DFT results

Task: estimate the r²SCAN+SOC result for Fr3Bi (space group Fm-3m).
Answer: average Fermi velocity 1.681 10⁵ m/s

Task: estimate the MACE-MPA-0 (machine-learned potential) result for FePt4Ni4 (space group I4/mmm).
Answer: K0 226 GPa

Q: What does HSE06 give for the (010) face of V3Mo (space group Cmcm) (d_slab = 16.8 Å)?
A: The calculated energy band gap is 0.0 eV.

Q: What does PBEsol give for the (010) face of Sc6Sb5Te (space group C2/m) (d_slab = 18.5 Å)?
A: The density of states within about 0.2 eV of the Fermi energy is 0.385 states/eV per atom.

Task: estimate the LAK result for Ba2Mg3Al (space group R-3m).
Answer: density of states within about 0.4 eV of the Fermi energy 0.742 states/eV per atom

Q: What does HSE06 give for the (110) face of Ru3CoNiAl5 (space group P4mm) (d_slab = 8.3 Å)?
A: The density of states within about 0.2 eV of the Fermi energy is 0.370 states/eV per atom.

Task: estimate the PBEsol+SOC result for Mg3VO4 (space group Cmmm).
Answer: largest local magnetic moment (spin contribution) 2.369 μ_B and largest absolute orbital contribution to an atom's magnetic moment 0.027 μ_B

Q: What does r2SCAN give for Pt2GeBi (space group Pbcm)?
A: The density of states within about 0.4 eV of the Fermi energy is 0.429 states/eV per atom.

Q: What does PBEsol give for Zr_Y in YGaF6 (space group Fm-3m) (1/8 substitution) (remark: doubtful: the moment doesn't fit the electron count, so bands are partly filled on this k-mesh)?
A: The net μ_spin per cell is 0.750 μ_B and the largest local magnetic moment (spin contribution) is 0.409 μ_B.

In experiments on Fe (Fm-3m), the volume is 11.58 Å³/atom (diffraction).
Q: What does MEAM (force field) give for Fe (space group Fm-3m)?
A: The volume is 12 A^3/atom.

Q: What does PBEsol give for the (110) surface of InGaAsSb (space group P2221) (17.3 Å film)?
A: The calculated energy band gap is 0.4 eV.

Q: What does HSE06 give for AgAlSeS (space group I212121) (remark: doubtful: the cell and its end members may not have kept one structure)?
A: The mixing enthalpy with respect to I-42d AgAlS2 and I-42d AgAlSe2 is 5.632 meV per atom.

Task: estimate the HSE06 result for Al_Hg (site 3 of 4) in Mg2Hg4Se3Te3 (space group P1) (1/12 substitution) (remark: doubtful: it includes the strain energy of another functional's geometry).
Answer: energy of substitution -0.3 eV

Q: What does optB86b-vdW give for Sn substituting for As in Ti4AuAsN2 (space group P-6m2) (1 in 4)?
A: The density of states within about 0.4 eV of the Fermi energy is 0.607 states/eV per atom.

Q: What does BEEF-vdW give for Ga substituting for In in La7In (space group Fm-3m) (1 in 4)?
A: The density of states within about 0.4 eV of the Fermi energy is 1.592 states/eV per atom.

Task: estimate the HSE06+D3(BJ) result for a sheet of NbSeTe (space group R3m) (3 layers) (remark: doubtful).
Answer: work function φ 5.5 eV

Task: estimate the LDA result for a 2D sheet of ordered W0.8Mo0.2S1.2Te0.8 (space group Cm) (2L) (remark: doubtful).
Answer: EA 3.7 eV

Q: What does r²SCAN+rVV10 give for Ga_i^{0} in ScGaO3 (space group R3) (40-atom host supercell, chemical potentials taken from the elemental phases)?
A: The E_form is 3.6 eV.

Task: estimate the r2SCAN result for the (110) surface of Cs4KAu5 (space group P4/mmm) (5.9 Å film).
Answer: surface energy σ 0.2 J m-2

Q: What does r2SCAN give for V_Pb^{0} (site 4 of 7) in Pb7S5SeTe (space group Cm) (42-atom simulation cell)?
A: The average outward relaxation of the first-neighbor shell around the defect is 0.109 Å and the largest host-atom relaxation distance is 0.175 Å.

Task: estimate the HSE06 result for the (101) face of FeIn2S4 (space group I-42m) (d_slab = 14.8 Å).
Answer: net magnetic moment μ 0.6 μ_B/atom

Task: estimate the HSE06 result for the (010) face of ordered MgGe0.5Si0.5O3 (space group P21/c) (d_slab = 5.0 Å).
Answer: calculated lowest direct bandgap 4.551 eV

Task: estimate the PET-OMat-S (machine-learned potential) result for In2BiSe (space group Fddd).
Answer: volume 29 A^3/atom

Q: What does PBEsol give for the (010) face of Rb2CdZn2S4 (space group C2/m) (d_slab = 3.9 Å)?
A: The surface energy σ is 0.3 J m-2.

Task: estimate the BEEF-vdW result for Ni3Cu (space group R-3m) (remark: doubtful: it includes the strain energy of another functional's geometry).
Answer: formation energy 0.0 eV atom⁻¹

Task: estimate the r²SCAN+D4 result for Al2NP (space group Cm).
Answer: volume 15 A^3/atom

Q: What does HISS give for Co2VGe2 (space group I4/mmm) (remark: doubtful: the cells may be in different spin or electronic states, so their differences needn't come from the stated change)?
A: The density of states within about 0.4 eV of the Fermi energy is 0.219 states/eV per atom, the electron spin polarization in an energy window around EF is -56.08 % and the largest local magnetic moment (spin contribution) is 2.618 μ_B.

Q: What does optB88-vdW give for the (101) face of Pt5Zn (space group P4/mmm) (d_slab = 10.7 Å) (remark: doubtful: it includes the strain energy of another functional's geometry)?
A: The surface energy σ is 1.9 J m-2.

Task: estimate the LDA result for NbRhPtPd (space group I-4m2).
Answer: density of states within about 0.4 eV of the Fermi energy 0.700 states/eV per atom

Q: What does r2SCAN give for V_Pb^{0} (site 2 of 8) in ordered PbS0.625Se0.375 (space group Pmm2) (32-atom simulation cell)?
A: The average outward relaxation of the first-neighbor shell around the defect is 0.088 Å and the largest host-atom relaxation distance is 0.153 Å.

Task: estimate the PBEsol result for the (010) face of CdHg2S3 (space group Cc) (d_slab = 18.6 Å).
Answer: E_vac − E_VBM 5.6 eV

Q: What does PBEsol give for the (101) face of Co4PdAl5 (space group P4/mmm) (d_slab = 8.3 Å)?
A: The density of states within about 0.2 eV of the Fermi energy is 0.656 states/eV per atom, the electron spin polarization in an energy window around EF is -24.72 % and the largest local magnetic moment (spin contribution) is 1.316 μ_B.